* NiMnSc₂O₆ (P2₁/c): r²SCAN+U volume 10 Å³/atom
* NaZn₂InTe₄ (I-42m): r²SCAN+rVV10 shear modulus 11 GPa, Young's modulus 29 GPa
* Mn5FeCo6 (Cmmm): r²SCAN energy of formation -0.1 eV/atom
* scheelite-type yttrium orthovanadate (I4₁/a): HSE06 calculated band gap 4.4 eV; vs measured: YVO4 (I41/amd): band gap = 3.8 eV
* CuMg₂AlSe₄ (I-42m): r²SCAN bulk modulus 58 GPa
* Sm₂PdO₄ (P2₁/c): HSE06 (remark: 4f levels left out) calculated band gap 1.7 eV
* Sr₂CuIn₃ (Cm): the RPA on formation and cohesion (on r²SCAN's orbitals) (remark: from fcc In) formation energy by the RPA -0.381 eV per atom
* Mn₂Ir₄GaGe (R-3m): r²SCAN calculated band gap 0.0 eV
* ZnVAs₂S₆ (C2): HSE06 calculated band gap 1.9 eV
* MoZn3 (Pm-3m), compare: mixture: BEEF-vdW formation energy in BEEF-vdW -0.031 eV per atom, spread of the formation energy over BEEF-vdW's ensemble 0.050 eV per atom, spread of the energy above the mixture of its competing phases 47 meV per atom, share of the ensemble in which it lies below the mixture of its competing phases 52 %
* palladium(II) selenide (P4₂/mbc): r²SCAN density 7.66 g/cm³, energy above competing phases -22 meV/atom, cohesive energy 3.70 eV/atom; vs measured: PdSe (P42/m): density = 7.8 g/cm³
* Sb2SeS2 (Pnma): HSE06 calculated least direct gap 0.84 eV; vs measured: Sb2SeS2 (alloy, Pnma): band gap = 1.42 eV (film, optical transmission)
* Ca3Pt4Ge4 (Immm): r²SCAN volume 19 Å³/atom
* YTcI (R-3m): the RPA on formation and cohesion (on r²SCAN's orbitals) cohesive energy by the RPA 4.94 eV per atom, formation energy by the RPA -0.81 eV per atom
* Chevrel-phase SnMo₆Se₈: r²SCAN density 6.89 g/cm³, energy above competing phases 28 meV/atom, cohesive energy 4.39 eV/atom, states at Fermi level 0.45 per eV per atom
* CaZn₂O₃ (Imm2): r²SCAN+rVV10 density 4.59 g/cm³, energy above competing phases 104 meV/atom, cohesive energy 4.45 eV/atom
* Ti2Ge (I4/mcm), (112) surface: r²SCAN surface energy 2.0 J/m2
* MnNi2 (Cmmm): r²SCAN (remark: the magnetic order is undecided) largest atomic moment 3.55 μB, magnetisation 1.65 T, size of the spin polarisation at Fermi level 47 %, lead of parallel spins over the best other order 3 meV per magnetic atom
* face-centered cubic palladium, element: N: r²SCAN mean binding energy of N in the voids -1.82 eV, swelling on filling with N 60.0 %, energy above rivals once filled with N 916 meV per atom, size of the change of volume for each N atom added 8.99 Å³
* Cd3BeS4 (I-42m): r²SCAN density 4.47 g/cm³, energy above competing phases 32 meV/atom, cohesive energy 3.23 eV/atom
* Ba2CoO4 (P21/c): r²SCAN+U volume 17 Å³/atom; vs measured: volume = 16.64 Å³/atom (293 K, diffraction)
* MnCoSi2 (P21): r²SCAN+DMFT at 600 K with a fixed double counting magnetic ions' share of the states at the poorer edge of the gap by DMFT, taken as 0 if there is no gap or a wide band sets it 0.00 %
* CaO₃(111) surface (Aea2): r²SCAN (remark: may be polar) surface energy 1.0 J/m2
* Fe₇Si₄O₁₆ (P2₁/c): r²SCAN+U volume 11 Å³/atom
* Sr₃BiN(110) surface (Pm-3m): r²SCAN ionization energy 1.8 eV
* MnCo3 (Pmmn): r²SCAN energy of formation 0.1 eV/atom
* MnFe₆Co₅ (Cmmm): r²SCAN density 8.20 g/cm³, energy above competing phases 62 meV/atom, cohesive energy 4.71 eV/atom, states at Fermi level 0.46 per eV per atom
* Ca₇Hf(BO₃)₆ (R-3): r²SCAN energy of formation -3.1 eV/atom
* RhSn₃ (Cmce): r²SCAN density 8.71 g/cm³, energy above competing phases 37 meV/atom, cohesive energy 4.07 eV/atom, states at Fermi level 0.29 per eV per atom
* BaCa₂O₃ (P-3m1): r²SCAN density 4.58 g/cm³, energy above competing phases 89 meV/atom, cohesive energy 5.43 eV/atom
* V₃N₂ (Pmn2₁): r²SCAN volume 10 Å³/atom
* ScGeSe₃ (R-3): a calculation of effective masses (r²SCAN on HSE06+D3's structure, without spin-orbit coupling) electron mass in the lightest direction 0.64 mₑ, density-of-states mass of the electrons 4.16 mₑ, electrons' distance to the next band at their edge 0.85 eV, electrons' least distance to the next band, among the states near their edge 0.78 eV, distance from the electrons' edge to the other spin's 0.00 eV, mean hole mass 1.14 mₑ